Compound, Symmetry, System, Method, Remark, Result, measured
orthorhombic calcium magnesium scandium oxide (CaMg₂Sc₂O₆), Cmcm, -, HSE, -, calculated least direct gap 5.56 eV, -
orthorhombic Ti-Rh-Sn compound Ti₂Rh₅Sn, Pbam, -, r²SCAN, -, mean energy of a set of vacancies 2.02 eV, -
monoclinic copper indium rhodium oxide (Cu₁₆In₇RhO₃₂), C2, -, r²SCAN+U, -, formation energy -1.07 eV/atom, -
Ce2NdNi9, R-3m, -, r²SCAN, -, shear modulus 50 GPa; Young's modulus 135 GPa, -
X2-Y₂SiO₅, C2/c, -, DD-r²SCANH with spin-orbit coupling, -, calculated band gap 7.98 eV, optical gap 6.69 eV (8 K)
monoclinic LaSbS₃, P2₁/c, -, r²SCAN+D4, -, shear modulus 6 GPa; Young's modulus 17 GPa, -
triclinic yttrium aluminum iridium oxide (Y₂₄Al₇IrO₄₈), P1, -, r²SCAN, -, volume 13.1 Å³/atom, -
orthorhombic Cu₂HgSiS₄, Pmn2₁, Ni_Cu, "the study of a defect (r²SCAN, along one configuration coordinate)", -, room-temperature width of the acceptor's emission band 0.19 eV, -
K2NiF4-type Sr₂VO₄, -, -, r²SCAN, the magnetic order is undecided, largest atomic moment 0.79 μB; magnetisation 0.13 T; size of the spin polarisation at Fermi level 99 %; lead of parallel spins over the best other order 0.0 meV per magnetic atom, -
tetragonal Ta-Fe-Pd compound TaFePd₆, P4/mmm, -, r²SCAN, -, density 12.27 g/cm³; energy above competing phases -16 meV/atom; cohesive energy 4.99 eV/atom; states at Fermi level 0.35 per eV per atom, -
Cu2HgSnTeSe3, Cm, -, r²SCAN+rVV10, 32% if the elements aren't told apart, share of the equilibrium shape on its main form of face 19 %, -
Fe5B2, Cmmm, -, r²SCAN, -, magnetic moment 1.74 μB/atom, -
MnPtAl, P63/mmc, "(0001) surface, slab: large", "learned potential, on a structure that it relaxed and DFT didn't", -, "adsorption energy of N by a learned potential, on a structure that it relaxed and DFT didn't -0.04 eV; adsorption energy of O by a learned potential, on a structure that it relaxed and DFT didn't -0.70 eV; adsorption energy of N less that of O by a learned potential, on a structure that it relaxed and DFT didn't 0.67 eV", -
(110) cubic Mg-Hf compound MgHf₃ surface, Pm3̄m, -, r²SCAN, -, surface energy 1.94 J/m2, -
cubic vanadium chromium germanide (V₆CrGe), Pm3̄, -, r²SCAN, -, largest atomic moment 1.86 μB; magnetisation 0.01 T; size of the spin polarisation at Fermi level 21 %; lead of parallel spins over the best other order 96 meV per magnetic atom, -
orthorhombic Cd₂ZnTe₂Se, Cmc2₁, -, "r²SCAN+rVV10, from the elastic constants", -, longitudinal sound speed of a polycrystal 3.53 km/s; shear sound speed of a polycrystal 1.71 km/s; Debye temperature from the elastic constants 183 K, -
tetragonal potassium sodium nickel oxide (KNa₂NiO₂), I4/mmm, -, r²SCAN, -, calculated least direct gap 0.90 eV, -
bixbyite In₂O₃, -, -, HSE, -, calculated least direct gap 2.63 eV; density 7.07 g/cm³, "band gap 2.8 eV (cubic, direct), density 7.18 g/cm³ (cubic, 298 K)"
orthorhombic IrSbS, Pca2₁, -, r²SCAN+rVV10, -, magnetic moment 0.00 μB/atom, -
Ba2Ti3O8, C2/m, (110) surface, r²SCAN, -, surface energy 0.59 J/m2, -
monoclinic scandium palladium germanide (Sc₂PdGe), P2₁/m, (112̄) slab, r²SCAN, -, surface energy 1.21 J/m2, -
cubic magnesium nickel oxide (Mg₆NiO₈), Fm3̄m, In_Ni, "r²SCAN, against HSE06's band edges", -, "defect's acceptor level, above the valence-band top 1.37 eV; defect's deepest level, from the nearer band edge 1.37 eV; peak of the defect's emission 1.31 eV; defect's classical barrier to capture 0.84 eV", -
AgZn2InTe4, I-42m, "neutral Zn vacancy, Zn-rich", r²SCAN+rVV10, -, formation energy 2.07 eV, -
(170) orthorhombic Mg-Rh-Sn compound Mg₃RhSn surface, Cmcm, -, GGA-PBEsol, -, work function 3.74 eV, -
o-Zr₃N₄, -, -, HSE, -, calculated band gap 1.97 eV, band gap 1.8 eV (optical absorption)
rhombohedral manganese ruthenium gallium germanide (Mn₂Ru₄GaGe), R3̄m, -, r²SCAN, -, calculated band gap 0.00 eV, -
orthorhombic ZnSiN₂, Pmc2₁, -, DD-r²SCANH with spin-orbit coupling, -, calculated band gap 4.92 eV, -
tetragonal potassium calcium hydride (K₂CaH₄), I4/mmm, -, r²SCAN, -, magnetic moment 0.00 μB/atom, -
Zn2InPN4, Pc, -, r²SCAN+rVV10, -, formation energy -0.50 eV/atom, -
In3GaO6, Ia-3, interstitial Ni, "r²SCAN, against HSE06's band edges", -, "defect's deepest level, from the nearer band edge 1.36 eV", -
CuIn3Sb2Te2, P-4m2, -, "HSE06 with spin-orbit coupling where it matters, at 300 K", -, density-of-states mass of the holes in HSE06 0.37 mₑ, -
(110) chalcopyrite CdSiAs₂ surface, -, -, r²SCAN, -, ionization potential 5.43 eV, -